First-principles data

Nb₂CN (Imm2) | PBE | energy of formation: -0.82 eV/atom
α-Ga₄GeO₈ | rSCAN (remark: doubtful: it includes the strain energy of another functional's geometry) | energy of formation: -2.07 eV/atom
VAg₃F₈ (Cmcm) | PBE+U | energy of formation: -2.08 eV/atom
LiH₂OCl (Cmcm) | SCAN (remark: doubtful: it includes the strain energy of another functional's geometry) | energy of formation: -1.50 eV/atom; vs measured: formation enthalpy = -712.5 kJ/mol (powder, 298.15 K, National Bureau of Standards evaluation of thermochemical measurements)
ilmenite-type SnCdO₃ | SevenNet-l3i5 (machine-learned potential) | energy of formation: -1.43 eV/atom
ordered HgTe₀.₇₅Se₀.₂₅ (P-43m) | r2SCAN+D3(BJ) (remark: doubtful: it includes the strain energy of another functional's geometry) | energy of formation: -0.17 eV/atom
ordered CdS₀.₂₅Se₀.₇₅ (P4/mmm) | rev-vdW-DF2 | energy of formation: -0.51 eV/atom
AlAgS₂ (P3m1) | WC | energy of formation: -0.74 eV/atom